{"formula": "Cd₄S₃Te", "sg": "Amm2, No. 38", "case": "+3% biaxial strain in the (010) plane", "xc": "PBE0@PBE", "calculated smallest direct gap [eV]": 1.749}
{"formula": "MnWS₂Se₂", "sg": "P3m1, No. 156", "xc": "rev-vdW-DF2", "magnetic moment [μB/atom]": 0.20}
{"formula": "AlTc₂", "sg": "I4/mmm, No. 139", "case": "-1.5% uniaxial strain along [001]", "xc": "GGA-PBEsol", "calculated band gap [eV]": 0.00}
{"formula": "AlInO₃", "sg": "C2/m, No. 12", "xc": "MACE-MPA-0+D3(BJ) (machine-learned potential)", "lowest optical phonon at the zone centre (negative if imaginary) [cm⁻¹]": 74.40}
{"formula": "MgCdSTe", "sg": "R3m, No. 160", "case": "+1% biaxial strain in the (10-10) plane", "xc": "HSE06@PBE", "calculated band gap [eV]": 1.33}
{"formula": "GaMn₃", "sg": "Pm3̄n, No. 223", "xc": "GGA-PBE", "remark": "not the ground state; without LO-TO splitting", "highest zone-center phonon [cm-1]": 300}
{"formula": "Al3P2As", "sg": "P3m1", "case": "-0.75% uniaxial strain along [1-100]", "xc": "PET-OMAD-S (machine-learned potential)", "energy relative to the unstrained cell [meV/atom]": 0.394, "uniaxial stress, positive in tension [GPa]": -0.793}
{"formula": "ilmenite-type manganese metatitanate", "case": "+1.12% shear strain between [1-100] and [11-20]", "xc": "GGA-PBE", "largest spin moment on one atom [μB]": 4.306, "energy relative to the unstrained cell [meV/atom]": 0.305, "shear stress [GPa]": 0.801, "experimental value": "unstrained MnTiO3 (R-3): ordered moment = 4.55 μB (powder, for Mn, 4.2 K, neutron diffraction)"}
{"formula": "Cd4SnSeTe4", "sg": "R3m", "xc": "r²SCAN", "remark": "doubtful: it includes the strain energy of another functional's geometry", "formation energy [eV/atom]": -0.41}
{"formula": "AlGaN₂", "sg": "P4/mmm, No. 123", "case": "on the lattice of ScAlN2", "xc": "GGA-PBEsol", "remark": "without LO-TO splitting", "highest zone-center phonon [cm-1]": 539}
{"formula": "BaZrNi8Sn2", "sg": "Cmmm", "case": "-1.5% uniaxial strain along [100]", "xc": "MACE-MPA-0 (machine-learned potential)", "energy relative to the unstrained cell [meV/atom]": 1.322, "uniaxial stress, positive in tension [GPa]": -1.802}
{"formula": "antifluorite Mg2Ge", "sg": "Fm-3m", "xc": "LDA", "volume [Å³/atom]": 21.3}
{"formula": "VWNb₂O₈", "sg": "Cmm2, No. 35", "xc": "HSEsol", "remark": "not the ground state", "magnetic moment [μB/atom]": 0.24}
{"formula": "GeSn₇", "sg": "P4̄3m, No. 215", "xc": "GGA-PBE", "remark": "doubtful", "density of states within about 0.2 eV of the Fermi level [states/eV per atom]": 0.096}
{"formula": "GaHg₂AgY₄", "sg": "R3̄m, No. 166", "xc": "GGA-PBEsol", "density of states within about 0.2 eV of the Fermi level [states/eV per atom]": 0.987, "shear modulus (Hill average) [GPa]": 29.41, "Young's modulus (Hill average) [GPa]": 77.96, "elastic constant C11 [GPa]": 120.9, "elastic constant C12 [GPa]": 54.38, "elastic constant C13 [GPa]": 48.07}
{"formula": "Zn₂HgCdS₄", "sg": "P3m1, No. 156", "xc": "HSE06@PBE", "calculated band gap [eV]": 1.65}
{"formula": "VAsCl", "sg": "P3m1, No. 156", "xc": "MS2", "calculated band gap [eV]": 0.00}
{"formula": "Hf2SnSiO8", "sg": "Cmm2", "case": "-1.5% biaxial strain in the (010) plane", "xc": "GGA-PBE", "volume [Å³/atom]": 11.2}
{"formula": "TaScBa₂O₆", "sg": "P4/mmm, No. 123", "case": "+1.5% uniaxial strain along [100]", "xc": "GGA-PBEsol", "energy relative to the unstrained cell [meV/atom]": 2.596, "uniaxial stress, positive in tension [GPa]": 4.137}
{"formula": "PbInLa₂Si₂", "sg": "Imm2, No. 44", "xc": "rSCAN", "remark": "doubtful: it includes the strain energy of another functional's geometry", "formation energy [eV/atom]": -0.48}
{"formula": "Ni₂RuMo₃Si₃", "sg": "P3m1, No. 156", "case": "+0.5% biaxial strain in the (0001) plane", "xc": "GGA-PBE", "strain normal to the (0001) plane [%]": -0.431}
{"formula": "CuIr", "sg": "Cmmm, No. 65", "xc": "LDA", "density of states within about 0.2 eV of the Fermi level [states/eV per atom]": 0.953, "mean Fermi velocity [10⁵ m/s]": 4.332}
{"formula": "Sn5S9Se", "case": "sheet, +3% biaxial strain in its plane", "xc": "GGA-PBE", "remark": "doubtful", "electron affinity [eV]": 5.32}
{"formula": "Sn₄S₇Se", "sg": "P3m1, No. 156", "xc": "LAK", "calculated smallest direct gap [eV]": 1.775}